compound & space group & system & method & remark & result & experiment \\
\hline
Al$_{2}$CS & No. 122 & - & PET-OMat-S+D3(BJ) (machine-learned potential) & - & heat of formation -0.6 eV/atom & - \\
Mn$_{2}$BaSb$_{2}$ & No. 139 & - & DFT (PBEsol) & not the ground state & minimum optical phonon frequency ω$_{min}$ at the Γ point (imaginary modes negative) 36.57 cm^-1 & - \\
In$_{7}$P$_{2}$Sb$_{5}$ & No. 160 & - & PET-MAD-S 1.6+D3(BJ) (machine-learned potential) & - & bulk elastic modulus 49 GPa & - \\
pyrite-type GeN$_{2}$ & - & +0.5% biaxial strain in the (001) plane & r²SCAN-L & - & E(ε) − E(0) 0.478 meV per atom; direction-averaged in-plane stress σ$_{ip}$ (positive for tension) 2.714 GPa & - \\
Zn$_{2}$Mg$_{2}$STe$_{3}$ & No. 25 & - & DFT-LDA & - & calculated band gap E$_{g}$ 1.0 eV & - \\
ZnLiCsO$_{2}$ & No. 119 & - & DFT-LDA & - & average volume per atom 14 A^3/atom & - \\
hexagonal FeGe & P6/mmm & -2.4% uniaxial strain along [1-100] & DFT (r2SCAN) & - & mean ε$_{trans}$ 0.568 % & - \\
SnCl$_{2}$ & No. 11 & - & DFT (r2SCAN) & - & average volume per atom 31 A^3/atom & SnCl2 (Pnma): volume 26.49 Å³/atom (diffraction) \\